Calculated properties

[r2SCAN] β-Mg2P2O7 (space group C2/m, No. 12): volume per atom = 10.6 Å3/atom; vs measured: volume 10.69 Å³/atom (diffraction)
[r2SCAN+rVV10] triclinic C52H46Se4 (space group P-1, No. 2): volume per atom = 11.1 Å3/atom
[r2SCAN] LaSc6GaN8 (space group C2/m): volume per atom = 12.2 Å3/atom
[HSE06] orthorhombic SnPb2TeO4Br2 (space group Amm2, No. 38), (100) plane strained biaxially by -1.2%: volume per atom = 20.1 Å3/atom
[r2SCAN] monoclinic Sn3Si2GeN8 (space group Cm, No. 8), 2.5 GPa: volume per atom = 10.9 Å3/atom
[MACE-MPA-0 (machine-learned potential)] orthorhombic CaZn2O3 (space group Immm, No. 71), 15 GPa: volume per atom = 10.9 Å3/atom
[MACE-MPA-0 (machine-learned potential)] rhombohedral IrCo2CuGa4 (space group R-3m, No. 166): volume per atom = 13.0 Å3/atom
[r2SCAN] Al2GeS (space group I-42d): volume per atom = 21.8 Å3/atom
[PBEsol] BaAl2ZrO6 (space group R32), at 3 GPa: volume per atom = 10.6 Å3/atom
[GAM] orthorhombic SbGa2NAs2 (space group Imm2, No. 44): volume per atom = 22.5 Å3/atom
[MACE-MPA-0 (machine-learned potential)] MnCo2Al (space group Fm-3m), -0.8% biaxial strain in the (110) plane: volume per atom = 11.6 Å3/atom
[r2SCAN] tetragonal VMo2 (space group I4/mmm, No. 139): volume per atom = 14.8 Å3/atom